With GGA-PBE, we obtain for PtPd2Ni3Si3 (space group No. 38) a maximum distance from Pd to its first-shell neighbors of 2.780 Å.

With TPSS, we obtain for BiTiO3 (space group R3m) a density of states N(E) averaged over approximately EF ± 0.2 eV of 0.635 states/eV per atom.

Calculations on half-Heusler DyNiSb with RPBE yield a density of states N(E) averaged over approximately EF ± 0.2 eV of 4.562 states/eV per atom, a mean Fermi speed of 0.279 10⁵ m/s, an electron spin polarization in an energy window around EF of -96.06 % and a highest spin magnetic moment among all atomic sites of 5.047 μ_B.

Calculations on 1:2 ordered perovskite barium magnesium niobate (pressure: 10 GPa) with optB86b-vdW yield a calculated smallest valence-to-conduction band gap at the same k-point of 3.067 eV.

Calculations on beta-Y2Si2O7 (space group C2/m) (+1.12% shear strain between [010] and [100]) with r²SCAN (remark: doubtful: the differences between the cells may be largely numerical noise or rounding) yield a hole conductivity effective mass (directional harmonic mean) of 2.696 m_0.

Calculations on Ta2Cr2TiC5 (space group No. 139) with SevenNet-l3i5 (machine-learned potential) yield a formation enthalpy of -0.31 eV/atom.

With GFN1-xTB (tight binding), we obtain for wurtzite copper(I) iodide (space group No. 186) (+1% uniaxial deformation along [0001]) a calculated band-gap energy of 2.67 eV. When unstrained CuI (F-43m) is measured, the band gap is 3.0 eV (approximate).

With PET-MAD-S 1.6 (machine-learned potential), we obtain for AgCuIn4 (space group No. 97) an average volume per atom of 21.0 Å^3/atom.

Calculations on copper gallium oxide (space group No. 36) (+3% isotropic strain within the (010) plane) with rev-vdW-DF2 yield an average volume per atom of 12.0 Å^3/atom. Experiment gives unstrained CuGaO2 (R-3m) a volume of 11.32 Å³/atom (diffraction).

Calculations on zinc-blende AlP (space group F-43m) with GGA-PBEsol yield a calculated smallest valence-to-conduction band gap at the same k-point of 3.132 eV. In the lab, it shows a smallest direct gap of 3.63 eV (zincblende, at zone centre, extrapolated to 0 K).

Calculations on CdMn3V4O12 (space group No. 12) with PBE+U yield a formation enthalpy of -2.21 eV/atom.

Calculations on KFe2F5 (space group C2/c) with r²SCAN yield a magnetic moment of 0.00 μ_B/atom.